Simulation summary

rhombohedral GeLi8O6 (space group R-3, no. 148) (same cell size and shape as Li8SnO6) was studied in PBEsol, where its electron band mass equals 0.57 m_0.
orthorhombic Na3Nb2O9Ta (space group Amm2, no. 38) was studied in PBEsol, where its electron band mass equals 0.45 m_0.
monoclinic AuInO3 (space group C2/c, no. 15) was studied in PBE, where its electron band mass equals 1.03 m_0.
Within LDA, orthorhombic S2Si (space group Ibam, no. 72) (at p = 8 GPa) is found to have an electron band mass of 0.50 m_0.
Within r2SCAN+rVV10, monoclinic ordered Mg0.5Hg0.25Zn0.25S (space group Cm, no. 8) is found to have an electron band mass of 0.41 m_0.
Within PW91, Zn6SSe3Te2 (space group P3m1) is found to have an electron band mass of 0.08 m_0.
Within PBE+D3(BJ), orthorhombic ordered Cd0.75Hg0.25S0.5Se0.5 (space group Pmm2, no. 25) is found to have an electron band mass of 0.05 m_0.
monoclinic As2Te3 (space group C2/m, no. 12) (under uniaxial strain of +1.6% in the [100] direction) was studied in r2SCAN+rVV10 (remark: doubtful), where its electron band mass equals 0.12 m_0. Experiment gives unstrained As2Te3 (C2/m) an electron mass of 0.36 m_e (300 K).
Within r2SCAN, tetragonal O8Sc2TaV (space group I-4, no. 82) is found to have an electron band mass of 3.41 m_0.
Within WC, cubic Ba2O6SiTi (space group Fm-3m, no. 225) (remark: doubtful) is found to have an electron band mass of 1.26 m_0.
YSi2NbO8 (space group I-4) (+1.5% biaxial strain in the (100) plane) was studied in PBE (remark: doubtful: the k-points may have missed a band edge, or a crossing of bands), where its electron band mass equals 4.46 m_0.
Within LDA, rhombohedral TeZn (space group R3m, no. 160) is found to have an electron band mass of 0.08 m_0. Experimentally, TeZn (F-43m) has an electron mass of 0.13 m_e.
Within PW91, a sheet of In2NCl is found to have an electron band mass of 0.14 m_0.
Within optB88-vdW, spinel CdGa2O4 (space group Fd-3m) is found to have an electron band mass of 0.19 m_0.
trigonal Ca3I8Sn (space group P3m1, no. 156) was studied in LDA, where its electron band mass equals 0.38 m_0.
AlNbO4 (space group P21) was studied in PBEsol, where its electron band mass equals 2.49 m_0.
GeSiO4 (space group P21/c) (+2% uniaxial strain along [001], other dimensions held) was studied in GLLB-SC, where its electron band mass equals 0.37 m_0.
rhombohedral N2SiZn (space group R3m, no. 160) was studied in LDA, where its electron band mass equals 0.24 m_0.
tetragonal O6SnSr2Zr (space group I4/m, no. 87) (+2% (110) biaxial strain, out-of-plane dimension fixed) was studied in PBEsol (remark: doubtful), where its electron band mass equals 0.49 m_0.
monoclinic Al3B3N8Sc2 (space group Pm, no. 6) was studied in mBJ, where its electron band mass equals 1.72 m_0.
triclinic KMoS2 (space group P-1, no. 2) (under uniaxial strain of -2% in the [100] direction) was studied in PBEsol, where its electron band mass equals 0.51 m_0.
I-AuBr ((001) in-plane biaxial strain of -1.5%) was studied in optB88-vdW, where its electron band mass equals 0.66 m_0.
Within r2SCAN, hexagonal Ca3SiTe (space group P-6m2, no. 187) is found to have an electron band mass of 0.35 m_0.
Within mBJ, Al3SbAs2 (space group P3m1) is found to have an electron band mass of 0.15 m_0.
Within LDA, Al7As4Sb3 (space group R3m) (remark: doubtful) is found to have an electron band mass of 0.11 m_0.
Ba2SrTi3O9 (space group Cmmm) (+2% biaxial strain in the (001) plane) was studied in r2SCAN, where its electron band mass equals 0.66 m_0.
SnHfO2S (space group P4/mmm) was studied in GLLB-SC, where its electron band mass equals 0.17 m_0.
monoclinic As2O8Pb3 (space group C2, no. 5) was studied in PBE+U (remark: doubtful), where its electron band mass equals 1.00 m_0.
monoclinic AsGaP2Se6 (space group P21, no. 4) was studied in LDA, where its electron band mass equals 0.64 m_0.
Ba2ZrSnO6 (space group P4/mmm) was studied in LDA, where its electron band mass equals 0.32 m_0.
Within PBEsol, cubic Lu2O7Si2 (space group Fd-3m, no. 227) (under uniaxial strain of +1% in the [110] direction) (remark: doubtful) is found to have an electron band mass of 1.17 m_0.
Within PBEsol, rhombohedral Ga2LaO6Y (space group R32, no. 155) (at p = 15 GPa) is found to have an electron band mass of 0.55 m_0.